With PET-MAD-S 1.6 (machine-learned potential), we obtain for LaIr3 in R-3m, no. 166 ((0001) plane strained biaxially by -0.8%) a strain energy of 1.926 meV atom⁻¹ and an average of the two in-plane principal stresses (tension taken as positive) of -2.090 GPa.
With DFT (LDA), we obtain for CdSnO2 in P4/nmm, no. 129 (P = 3 GPa) a computed direct gap Eg,dir of 1.285 eV.
With SevenNet-l3i5 (machine-learned potential), we obtain for Ag2Sn2C3 in R3m a ΔEf of 1.11 eV/atom.
Calculations on Mn3Ge in P63/mmc with revTPSS yield a magnetization M of 1.25 Bohr magnetons per atom. As measured, Mn3Ge (D0_22, I4/mmm) has a saturation moment per atom of 0.23 μB (298 K, composition Mn3.4Ge).
Calculations on Y3Ni13B2 in P6/mmm, no. 191 (P = 4.5 GPa) with DFT-PBE yield a computed E_gap of 0.00 eV.
Calculations on BaLaInO4 (barium lanthanum indate) in I4mm, no. 107 with DFT-PBEsol yield a volume per atom of 15.9 Å^3/atom.
Calculations on InGa5N6 in P3m1, no. 156 ((0001) plane strained biaxially by +3%) with PET-OMat-S (machine-learned potential) yield a strain energy of 22.33 meV atom⁻¹ and an average of the two in-plane principal stresses (tension taken as positive) of 9.146 GPa.
Calculations on Ba2PbTiO6 in Fm-3m, no. 225 with SevenNet-l3i5+D3(BJ) (machine-learned potential) yield a lowest Γ-point phonon frequency excluding acoustic modes (imaginary reported as negative) of 48.30 1/cm.
Calculations on LiAuReCl6 in R3, no. 146 with DFT (LDA) (remark: doubtful: it includes the strain energy of another functional's geometry) yield a ΔEf of -0.83 eV/atom.
With DFT-PBE, we obtain for TaMoC2 in P-6m2, no. 187 (P = 3 GPa) a D(EF) of 0.366 states/eV per atom and an average electron speed at the Fermi level of 4.741 10⁵ m/s.
With HSE06@PBE, we obtain for GaAlAsSb in Cm, no. 8 a computed direct gap Eg,dir of 0.908 eV.
Calculations on Cu (copper) with DFT-PBEsol yield a bulk modulus K of 166 GPa. In the lab, it shows a bulk modulus of 140 GPa (293 K, soft).
With DFT-PBEsol, we obtain for Si7Ge in P-43m, no. 215 a computed E_gap of 0.28 eV.
Calculations on Pd3Cu3Sn2 in R-3m, no. 166 with DFT-PBE yield a crystallographic density Dx of 9.989 g cm⁻³, a nearest-neighbor distance averaged over all atoms of 2.682 Å, an a of 4.417 Å, a c-axis length of 22.06 Å and an average Pd-site bond length (8 nearest neighbors) of 2.748 Å.
Calculations on CoAgAlAs in Pm, no. 6 ((001) plane strained biaxially by -2.25%) with DFT-PBE yield a volume per atom of 15.3 Å^3/atom.
Calculations on Gd2EuPd9As6 in C2/m, no. 12 with PBE+U yield a max. atomic spin moment ms of 6.910 Bohr magnetons.
With DFT-PBEsol, we obtain for Na4SiCS6 in C2 (remark: doubtful) a b-axis length of 6.512 Å.
Calculations on rock-salt TiN in Fm-3m (+3% biaxial strain in the (110) plane) with GFN1-xTB (tight binding) yield a volume per atom of 9.5 Å^3/atom. As measured, unstrained TiN (Fm-3m) has a volume of 9.51 Å³/atom (diffraction).
Calculations on Li4MnCo3O8 in R-3m, no. 166 ((0001) plane strained biaxially by -2%) with DFT-PBE yield a magnetization M of 0.12 Bohr magnetons per atom.
Calculations on ZrHfS4 in R-3m, no. 166 with optB88-vdW (remark: doubtful: it includes the strain energy of another functional's geometry) yield a ΔEf of -1.51 eV/atom.
Calculations on Sc3InN4 in C2/m, no. 12 ((001) plane strained biaxially by -2%) with DFT-PBE yield a largest N–ligand distance in the first coordination shell of 2.378 Å and a lattice strain perpendicular to the (001) planes of 1.349 %.
Calculations on Ga2BP3 in Imm2 (-3% biaxial strain in the (001) plane) with PBEsol+D3(BJ) yield a me* of 0.28 mₑ.
Calculations on MnNi2Ge in Fm-3m, no. 225 (in the MnNi2Sb lattice) with DFT (LDA) yield a computed E_gap of 0.00 eV.
With DFT-PBE, we obtain for TaVO5 in I4mm, no. 107 a ΔEf of -2.44 eV/atom.